DFT results

Cr4Mg (I4/m) by r²SCAN -> volume 12.5 Å^3/atom
Ba<sub>3</sub>As<sub>2</sub>O<sub>8</sub> (R-3m, no. 166) by r²SCAN -> volume 15.8 Å^3/atom [expt.: volume = 15.63 Å³/atom (diffraction)]
Sc<sub>2</sub>Ni<sub>2</sub>Zn (Immm, no. 71), P = 6 GPa by SevenNet-0 (machine-learned potential) -> volume 15.3 Å^3/atom
Li2NiBr5 (Cm), -1.6% biaxial strain in the (010) plane by GGA-PBEsol -> volume 24.2 Å^3/atom
Ca<sub>3</sub>TaO<sub>6</sub> (C2/m, no. 12) by GGA-PBEsol -> volume 13.5 Å^3/atom
C6H4F4Br2Bi2 (P-1) by DFT-LDA -> volume 15.8 Å^3/atom
C10H14O4Pt (P-1), at 2 GPa by PET-OMAD-S+D3(BJ) (machine-learned potential) -> volume 7.9 Å^3/atom [expt.: C10H14O4Pt (P-1) at ambient pressure: volume = 9.54 Å³/atom (200 K, diffraction)]
C8H7BrS2 (P-1) by HSE06+D3 -> volume 12.7 Å^3/atom
ordered Mg<sub>0.5</sub>Zn<sub>0.5</sub>O (I-42d, no. 122), +1.5% (001) biaxial strain by rigid-ion Morse (force field) -> volume 11.9 Å^3/atom
K<sub>2</sub>CaZrSe<sub>4</sub> (P2/m, no. 10) by PET-MAD-S 1.6 (machine-learned potential) -> volume 28.0 Å^3/atom
Mo<sub>4</sub>GaGeC<sub>2</sub> (P-6m2, no. 187), -3% uniaxial deformation along [0001] by PET-MAD-S 1.6 (machine-learned potential) -> volume 13.2 Å^3/atom
NaLiPb<sub>2</sub>S<sub>3</sub> (Cm, no. 8) by r²SCAN -> volume 26.1 Å^3/atom
CoFe<sub>5</sub> (Amm2, no. 38), +1.6% uniaxial deformation along [100] by GGA-PBEsol (remark: doubtful) -> volume 10.0 Å^3/atom
KNi<sub>2</sub>Sb<sub>2</sub>P<sub>2</sub> (Immm, no. 71) by PET-MAD-S 1.6 (machine-learned potential) -> volume 22.3 Å^3/atom
KIBr2 (R-3m) by PBEsol+D3 -> volume 44.5 Å^3/atom
SnGePb4 (Cm), -1% uniaxial strain along [010] by PET-OMAD-S (machine-learned potential) -> volume 36.8 Å^3/atom
C<sub>4</sub>H<sub>4</sub>GaI<sub>3</sub>N<sub>2</sub> (P-1, no. 2) by rVV10 -> volume 19.1 Å^3/atom [expt.: volume = 19.56 Å³/atom (123 K, diffraction)]
HfNi<sub>4</sub>S<sub>4</sub> (I-42m, no. 121), +0.5% (110) biaxial strain by HSE -> volume 16.5 Å^3/atom
C2N2Se4 (P21/c) by PET-MAD-S 1.6+D3(BJ) (machine-learned potential) -> volume 24.0 Å^3/atom
HfIrPd (Cmcm, no. 63) by OFR2 -> volume 16.6 Å^3/atom
BaRh<sub>2</sub>O<sub>6</sub> (P-31m, no. 162) by SevenNet-0 (machine-learned potential) -> volume 15.4 Å^3/atom
Ni3Sb4 (C2/m), at 2.5 GPa by GGA-PBEsol -> volume 17.8 Å^3/atom
C<sub>8</sub>H<sub>26</sub>Al<sub>2</sub>N<sub>4</sub> (P-1, no. 2), +1% (001) biaxial strain by r2SCAN+D3(BJ)-ATM -> volume 8.4 Å^3/atom
Ba2CoZnSe6 (Fm-3m) by r²SCAN -> volume 24.6 Å^3/atom
Mo<sub>6</sub>SnPb (Pm-3, no. 200), +1.5% (001) biaxial strain by r²SCAN -> volume 17.2 Å^3/atom
In4Al2N3As3 (P3m1), at 1.5 GPa by PET-MAD-S 1.6 (machine-learned potential) -> volume 19.3 Å^3/atom
In<sub>2</sub>Se (Fmm2, no. 42), P = 6 GPa by TM -> volume 21.6 Å^3/atom
CePt<sub>2</sub>Al<sub>2</sub> (P4/nmm, no. 129) by r²SCAN (remark: doubtful) -> volume 18.9 Å^3/atom
Nb2ZrGeO8 (I-42m) by r²SCAN -> volume 10.6 Å^3/atom
HgInTeI (P3m1, no. 156), +1.6% (0001) biaxial strain by optB88-vdW -> volume 37.9 Å^3/atom
TiSb<sub>3</sub>P (Pm, no. 6), +3% uniaxial deformation along [010] by GGA-PBEsol -> volume 23.6 Å^3/atom
KTlO (C2/m), -1.2% uniaxial strain along [010] by WC -> volume 23.2 Å^3/atom [expt.: unstrained KTlO (C2/m): volume = 23.41 Å³/atom (diffraction)]